When ordered CaCd0.5Zn1.5Te3 (P3m1) is calculated with PBEsol+D3, the volume is 32.1 Å³/atom.

We ran r2SCAN+D3(BJ)-ATM on BeCdO2 (I-42d) (at 12 GPa) and found that its volume is 9.5 Å³/atom.

We ran BLYP on ordered Hg0.6Zn0.4Te (I-4m2) and found that its volume is 37.1 Å³/atom.

We ran r2SCAN+D4 on ordered Cd0.25Zn0.75Se0.25Te0.75 (R3m) (at a pressure of 8 GPa) and found that its volume is 25.1 Å³/atom.

In experiments on unstrained GeO2 (P3221), the volume is 13.53 Å³/atom (diffraction). We ran r2SCAN on α-quartz GeO2 (P3121) (-3% biaxial strain in the (0001) plane) and found that its volume is 13.0 Å³/atom.

We ran MACE-MPA-0 (machine-learned potential) on MoCs2O2S2 (C2/c) ((001)-plane biaxial strain: -3.6%) and found that its volume is 29.4 Å³/atom.

We ran SevenNet-l3i5 (machine-learned potential) on LiSc2 (P2_1/m) and found that its volume is 22.8 Å³/atom.

We ran r2SCAN on V2TiW3C6 (P3m1) and found that its volume is 9.9 Å³/atom.

When AlAgCd2Te4 (I-42m) is calculated with r2SCAN, the volume is 32.9 Å³/atom.

When Rh2ZnIn (P4/mmm) (-2% biaxial strain in the (110) plane) is calculated with PBEsol, the volume is 14.3 Å³/atom.

When CuYAs (P-6m2) is calculated with optB88-vdW, the volume is 19.4 Å³/atom.

When Cu2ScMg (P6_3/mmc) is calculated with r2SCAN, the volume is 16.5 Å³/atom.

When AlPt2La2 (Immm) is calculated with MACE-MPA-0 (machine-learned potential), the volume is 23.4 Å³/atom.

We ran HSE06 on ordered Sr0.5Ca0.5O2 (C2) ((001)-plane biaxial strain: -3%) and found that its volume is 13.6 Å³/atom.

We ran rev-vdW-DF2 on K2CsBr3 (Immm) and found that its volume is 40.7 Å³/atom.

When ordered In0.4Al0.6P0.8As0.2 (Imm2) is calculated with PBEsol, the volume is 22.7 Å³/atom.